MgCu2SiS4 (I-42m), (100) surface, 13.4 Å film by PBEsol -> E_vac − E_VBM 5.6 eV
Ni₂Ag₂In₅Bi (P3m1) by LDA -> D(E) averaged from about 0.2 eV below to about 0.2 eV above EF 0.482 states/eV per atom
WAlN2 (P3m1), (11-20) surface, 4.5 Å film by HSE06 -> E_vac − E_VBM 3.6 eV
CaV₂O₅ (Pmmn), Mn atom occupying a vanadium lattice site, 1 out of 8 by GW (G₀W₀@r2SCAN) (remark: doubtful) -> calculated largest Eg near the Fermi energy 1.434 eV
Zr₂TaSnSe₈, neutral Ta on the Zr site (site 1 of 2) in a sheet, calculated in a cell of 36 atoms by PBEsol -> WF 5.3 eV
Pt2SSe2Te (Pm) by r2SCAN -> D(E) averaged from about 0.4 eV below to about 0.4 eV above EF 0.234 states/eV per atom
HfPtSe2Te2 (Cm), sheet, 2 layers by rVV10 -> D(E) averaged from about 0.2 eV below to about 0.2 eV above EF 0.204 states/eV per atom
SrSnSeTe (Pmm2), neutral Sn on the Te site, relative to the pure elements, supercell of 32 atoms by MS1 (remark: doubtful: it includes the strain energy of another functional's geometry) -> defect formation energy 2.7 eV
CsKLu2P2O (I4mm) by MACE-MPA-0 (machine-learned potential) -> V/N 27 A^3/atom
In3Ga2Al3As8 (Cm), Ge substituting for Al (site 1 of 3), 1 in 9 by PET-OMat-S+D3(BJ) (machine-learned potential) -> substitution energy 1.1 eV
WMo₂S₆ (Cm), two-dimensional structure, N = 2 layers by rev-vdW-DF2 (remark: doubtful) -> E_vac − E_VBM 5.7 eV
Ca₃V₂O₈ (C2/m), Sb atom occupying a vanadium lattice site, 1 out of 8 by r2SCAN -> calculated largest Eg near the Fermi energy 3.874 eV, calculated highest occupied to lowest unoccupied eigenvalue gap 3.874 eV [lab value: undoped Ca3V2O8 (R3c): band gap = 3.55 eV (powder, UV-vis diffuse reflectance)]
RaB₂SnO₆ (R3̄), neutral native B interstitial, calculated in a cell of 40 atoms by HSE06 (remark: doubtful: the cell's symmetry or starting geometry may have kept it from a lower structure) -> calculated highest occupied to lowest unoccupied eigenvalue gap 1.419 eV
Zr6C2N (P42/mnm), (110) surface, 7.7 Å film by HISS (remark: doubtful: it includes the strain energy of another functional's geometry) -> surface energy σ 2.3 J m⁻²
FeNi₂ (Cmcm), (001) facet, d_slab = 5.2 Å by r2SCAN -> D(E) averaged from about 0.2 eV below to about 0.2 eV above EF 0.757 states/eV per atom, degree of spin polarisation around EF -63.56 %, largest on-site spin moment 3.310 μ_B
Ga₂Al₃PAs₄ (Imm2), (100) facet, d_slab = 8.0 Å by PBEsol -> CBM depth below vacuum 4.3 eV
Zn₂TiO₄ (Fd3̄m), neutral Ti vacancy, calculated in a cell of 28 atoms by HSE06 -> calculated largest Eg near the Fermi energy 2.362 eV, calculated highest occupied to lowest unoccupied eigenvalue gap 0.724 eV, total spin moment per cell 4 μ_B, largest on-site spin moment 0.768 μ_B [lab value: undoped Zn2TiO4 (cubic inverse spinel, Fd-3m): optical gap = 3.44 eV (direct Tauc plot, phase assigned within multiphase powder, diffuse reflectance Tauc plot)]
TaNb₂WS₈ (Pmm2), As atom occupying a S lattice site (next to 1 Nb and 2 Ta), 1 out of 16 by r2SCAN+rVV10 -> D(E) averaged from about 0.4 eV below to about 0.4 eV above EF 0.519 states/eV per atom
Na₂PtI₆ (R3̄), two-dimensional structure, 1 ML by HSE06+D3(BJ) -> calculated energy band gap 2.3 eV
Pb₂Si (Fm3̄m) by TM (remark: doubtful) -> D(E) averaged from about 0.4 eV below to about 0.4 eV above EF 0.467 states/eV per atom
BiBO₃ (P2₁/c), P atom occupying an O lattice site (site 1 of 3), 1 out of 24 by MACE-MPA-0+D3(BJ) (machine-learned potential) -> substitution energy 5.9 eV
AgCd₂GaSe₄ (Pm) by HSE06 -> calculated highest occupied to lowest unoccupied eigenvalue gap 0.049 eV
Cu₂CoSnSe₄ (I4̄2m), Zn atom occupying a Cu lattice site, 1 out of 8 by PBEsol -> substitution energy -0.5 eV
AgIn5S4Se4 (P-42m), Zr substituting for In (next to 2 S and 2 Se), 1 in 10 by MS1 (remark: doubtful: it includes the strain energy of another functional's geometry) -> substitution energy -1.2 eV
Cs₃OsO₄ (I4/mmm), neutral Cs vacancy (8-fold site), calculated in a cell of 32 atoms by HSE06 -> D(E) averaged from about 0.4 eV below to about 0.4 eV above EF 0.174 states/eV per atom, degree of spin polarisation around EF 100 %, total spin moment per cell 3 μ_B, largest on-site spin moment 0.326 μ_B
LaYBi (P4/nmm), (100) facet, d_slab = 9.2 Å by r2SCAN -> D(E) averaged from about 0.2 eV below to about 0.2 eV above EF 1.243 states/eV per atom
Rh₄Pd, (001) slab, ~14 Å thick ({110} of the parent cubic lattice), outermost Rh replaced by Co by PBEsol -> net spin moment 0.5 μ_B/atom
Ti₃Cu₂ (I4/mmm), (110) facet, d_slab = 4.3 Å by BEEF-vdW -> D(E) averaged from about 0.2 eV below to about 0.2 eV above EF 1.026 states/eV per atom
MoPd₆Zn (P4/mmm), neutral Zn on the Mo site, relative to the pure elements, supercell of 32 atoms by WC (remark: doubtful: it includes the strain energy of another functional's geometry) -> defect formation energy -1.2 eV
MnCoPd₂Ni₈ (I4mm) by PBEsol -> D(E) averaged from about 0.4 eV below to about 0.4 eV above EF 1.388 states/eV per atom, degree of spin polarisation around EF -44.45 %, arithmetic mean of the Voigt and Reuss shear moduli 97.65 GPa, aggregate Young's modulus Y (VRH) 253.7 GPa, highest Γ-point phonon frequency of the simulation cell 288.7 1/cm, largest on-site spin moment 3.201 μ_B
MgSc3Ni2 (P4/mmm) by PBEsol -> bulk elastic modulus 73 GPa
Bi₄Si₃O₁₂ (I4̄3d), Li atom occupying a Bi lattice site, 1 out of 8 by HISS (remark: doubtful) -> calculated largest Eg near the Fermi energy 2.942 eV [lab value: undoped Bi4Si3O12 (I-43d): optical gap = 4.35 eV (single crystal, transmission cut-off wavelength)]